Simulation summary

[r2SCAN] gadolinium titanate pyrochlore: energy released on reacting with solid Si = 0.47 eV per Si atom, first-step mass gain due to Si uptake = 3.0 %
[r2SCAN] Mn3K4H2S6 [C2]: V/N = 22.1 Å^3/atom
[r2SCAN+D4] cupric chloride (CuCl2) [C2/c]: net magnetic moment μ = 0.00 μB/atom
[r2SCAN] Lu2O3 [R-3]: V/N = 13.9 Å^3/atom; vs expt.: Lu2O3 (I213): volume 13.94 Å³/atom (diffraction)
[r2SCAN] AlLi2NaH6 [P2_1]: ρ = 1.28 g/cm^3, energy above the convex hull of competing phases = 18 meV per atom, crystal binding energy relative to isolated atoms = 2.49 eV per atom
[r2SCAN] Ni4ZrTe [F-43m]: highest magnetic moment on any atom = 0.45 Bohr magnetons, magnetic polarization J = 0.26 T, modulus of the electron spin polarization P(EF) = 8 %, energy gain of the FM state over the most stable alternative spin configuration = 8 meV per magnetic atom
[r2SCAN+U] TiMnO4 [C2/m]: net magnetic moment μ = 0.00 μB/atom
[r2SCAN] Pb3Rh2Ba [P6/mmm]: ρ = 10.34 g/cm^3, energy above the convex hull of competing phases = 201 meV per atom, crystal binding energy relative to isolated atoms = 3.77 eV per atom, D(EF) = 0.76 per eV per atom